{"compound": "intermetallic Co₂Ni₃Cu₂Al₇", "space_group": "Amm2", "system": "-3% equibiaxial strain in (010)", "method": "r²SCAN", "length of lattice vector a [Å]": 2.763, "b lattice parameter [Å]": 4.145, "cell parameter along the c axis [Å]": 27.79, "density [g cm⁻³]": 6.363, "mean nearest-neighbour (NN) spacing [Å]": 2.400, "minimum distance from Al to its nearest neighbors [Å]": 2.363}
{"compound": "intermetallic CaCu₂Ga", "space_group": "R3̄m", "system": "in the unit cell of CaCu₂Al", "method": "MACE-MPA-0 (machine-learned potential)", "bulk elastic modulus [GPa]": 48}
{"compound": "lanthanum tantalum niobium oxide (La₂TaNbO₈)", "space_group": "P2", "method": "HSE06", "minimum distance from Nb to its nearest neighbors [Å]": 1.841, "longest Nb bond length in the first coordination shell [Å]": 2.243}
{"compound": "C11b NbSi₂", "method": "r²SCAN", "bulk elastic modulus [GPa]": 179, "observed": "NbSi2 (P6222): bulk modulus = 191.5 GPa (single crystal, resonant ultrasound spectroscopy)"}
{"compound": "AuPTe", "space_group": "Cm", "system": "ε_[010] = -1.2%, uniaxial", "method": "r²SCAN", "remark": "doubtful: it relaxed to a cell whose proportions differ from the given one's by over 8%", "density of states within about 0.2 eV of the Fermi energy [states/eV per atom]": 0.233, "average Fermi velocity [10⁵ m/s]": 6.418, "ΔE vs. the undeformed cell [meV atom⁻¹]": 1.244, "uniaxial stress (+ tensile, − compressive) [GPa]": -1.350}
{"compound": "molybdenum phosphide (MoP₂)", "space_group": "Cmc2₁", "method": "PBEsol", "cell volume per atom [Å^3/atom]": 14.4}
{"compound": "C₈H₇BrS₂", "space_group": "P1̄", "method": "r2SCAN+D3(BJ)-ATM", "low-frequency dielectric constant": 3.9}
{"compound": "K2NiF4-type Ca₂GeO₄", "method": "HSE06", "length of lattice vector a [Å]": 3.733, "cell parameter along the c axis [Å]": 11.72, "density [g cm⁻³]": 4.407, "mean nearest-neighbour (NN) spacing [Å]": 1.987, "observed": "a = 3.7, c = 11.88 Å (K2NiF4 type, 298 K, X-ray powder diffraction), density = 4.42 g/cm³ (K2NiF4 type, 298 K, X-ray density, X-ray powder diffraction)"}
{"compound": "lead cadmium selenide (PbCdSe₂)", "space_group": "Pmc2₁", "method": "AM05", "remark": "doubtful: it includes the strain energy of another functional's geometry", "E_form [eV/atom]": -0.44}
{"compound": "intermetallic W₃Mo₃Pt₂", "space_group": "P4̄m2", "method": "HSE06", "remark": "doubtful: it includes the strain energy of another functional's geometry", "E_form [eV/atom]": 0.00}
{"compound": "intermetallic Mn₂CoIn", "space_group": "F4̄3m", "method": "WC", "remark": "doubtful", "calculated E_gap [eV]": 0.00}
{"compound": "Mg₂Fe₂Ge₂N", "space_group": "C2/m", "system": "+1.5% equibiaxial strain in (010)", "method": "r²SCAN", "density of states within about 0.2 eV of the Fermi energy [states/eV per atom]": 0.532, "ΔE vs. the undeformed cell [meV atom⁻¹]": 2.242, "average in-plane stress (σxx + σyy)/2 (tensile > 0) [GPa]": 1.601}